First-principles data

Pt4GeSi3 in Pm, No. 6, Cu substituting for Pt (CuPt) (site 3 of 4), 1 in 16; PBEsol; lattice constant a 5.612 Å; lattice constant b 3.619 Å; lattice constant c 5.956 Å; mean distance from the doped site to its 10 nearest neighbours 2.635 Å; change in volume per atom -0.649 %
(11-20)-oriented A-type lanthanum sesquioxide surface, 7.8 Å film; vdW-DF2; surface energy 1.20 J/m²
trigermanium tetranitride in P31c, No. 159, neutral Ge vacancy (VGe) (site 1 of 2), 28-atom cell; PBEsol; net spin moment of the cell 4 μB
Al4GaP5 in Cm; HSE03; calculated band gap 2.07 eV
Ta2NbC3 in P-3m1; PET-OMAD-S (machine-learned potential); shear modulus (Hill average) 146.9 GPa; Young's modulus (Hill average) 378.2 GPa; elastic constant C11 483.1 GPa; elastic constant C12 179.8 GPa; elastic constant C13 226.3 GPa; elastic constant C33 430.0 GPa
W2Mo3S3Se7 in Cm, No. 8; r2SCAN+D3(BJ) (remark: doubtful); electron effective mass 0.64 electron masses
(001)-oriented CuAu2 surface in C2/c, No. 15, 9.1 Å film; PET-MAD-S 1.6 (machine-learned potential); surface energy 1.00 J/m²
Bi2Sb2S3Te3 in Cm; PET-OMAD-S+D3(BJ) (machine-learned potential); lowest optical phonon at the zone centre (negative if imaginary) 37.35 cm⁻¹
D023 zirconium trialuminide in I4/mmm, No. 139; WC; density of states within about 0.4 eV of the Fermi level 0.272 states/eV per atom
K2PtCl6-type rubidium hexachlorozirconate; PET-OMat-S (machine-learned potential); volume 31.7 Å³ per atom; vs experiment: volume = 29.29 Å³/atom (diffraction)
iron monosulfide in P4/nmm, No. 129; PBE+D3(BJ); density of states within about 0.4 eV of the Fermi level 0.584 states/eV per atom
Si4CGe3 in Cm, No. 8, neutral interstitial Cu atom (Cu_i), 32-atom cell; r²SCAN; largest shift of a host atom 1.398 Å
(001)-oriented PdNiSi2 surface in P21/m, No. 11, 5.8 Å film; PBEsol; surface energy 1.90 J/m²
LuIn3 in Pm-3m, No. 221, Sc substituting for Lu (ScLu), 1 in 8; LAK (remark: doubtful); density of states within about 0.4 eV of the Fermi level 0.351 states/eV per atom
(100)-oriented beta-gallium sesquioxide surface, 17.9 Å film; PBE+D3; ionization energy 6.98 eV
Al3Ga5Te4Se2S2, sheet; PBE+D3 (remark: doubtful); electron affinity 3.93 eV
CdHgI4 in P-4m2, No. 115, S substituting for I (SI) (next to 2 Cd), 1 in 16; PBE+D4 (remark: doubtful: the moment doesn't fit the electron count, so bands are partly filled on this k-mesh); net spin moment of the cell 0.730 μB; largest spin moment on one atom 0.312 μB
(11-20)-oriented HfMoN2 surface in P-6m2, No. 187, 4.5 Å film; r²SCAN; surface energy 1.68 J/m²
(010)-oriented K2NaAlAs2 surface in Ibam, No. 72, 15.1 Å film; PBE; mean distance to the nearest neighbour 2.880 Å; distance between the film's outermost nuclei 12.81 Å; shortest distance between two atoms 2.558 Å
In2Ga2AlP5 in Cm, (010) surface, 4.0 Å film; HSE06@PBE; electron affinity 3.40 eV
W14TaMo in I-42m, No. 121; PBE; formation energy 0.07 eV per atom
(10-10)-oriented MgZnSe2 surface in R-3m, No. 166, 7.7 Å film; r2SCAN+rVV10; ionization energy 5.29 eV
NiCu6 in C2/m, (100) surface, 8.4 Å film; LDA (remark: doubtful: the k-mesh, or the interpolation on it, may be too coarse); density of states within about 0.2 eV of the Fermi level 0.442 states/eV per atom
Be3ZnO4 in Amm2, No. 38; MACE-MPA-0+D3(BJ) (machine-learned potential); volume 8.4 Å³ per atom
CoNiSi4 in P4/mmm, No. 123, Pt substituting for Ni (PtNi), 1 in 4; MACE-MPA-0 (machine-learned potential); substitution energy 0.22 eV
HfZrNbN3 in P21/m, No. 11; MACE-MPA-0 (machine-learned potential); volume 11.7 Å³ per atom
HfAl3 in C2/m, neutral Hf vacancy, 32-atom cell; PBE; density of states within about 0.4 eV of the Fermi level 0.302 states/eV per atom
(010)-oriented CdZnSSe surface in Pmc21, No. 26, 21.1 Å film; r²SCAN; mean distance to the nearest neighbour 2.422 Å; distance between the film's outermost nuclei 19.15 Å; shortest distance between two atoms 2.341 Å
BiSbS3 in C2/m, No. 12; optB86b-vdW; calculated band gap 0.94 eV
Cu2HgI4 in P-42m; PBE; lattice constant a 6.165 Å; lattice constant c 6.453 Å; density 5.655 g/cm³; mean distance to the nearest neighbour 2.674 Å; mean distance from Cu to its 4 nearest neighbours 2.638 Å; vs experiment: a = 6.08, c = 6.135 Å (diffraction); Cu2HgI4 (α, F-43m): density = 6.116 g/cm³
Sc4In3N7 in C2/m, No. 12, C substituting for N (CN) (site 3 of 4), 1 in 14; PBE; lattice constant a 10.33 Å; lattice constant b 4.624 Å; lattice constant c 7.267 Å; mean distance from the doped site to its 6 nearest neighbours 2.302 Å; change in volume per atom 0.809 %
C15 ZrFe2 in Fd-3m, No. 227, Cu substituting for Fe (CuFe), 1 in 16; PBEsol; density of states within about 0.4 eV of the Fermi level 0.956 states/eV per atom; spin polarisation near the Fermi level -16.93 %; net spin moment of the cell 21.11 μB; largest spin moment on one atom 1.775 μB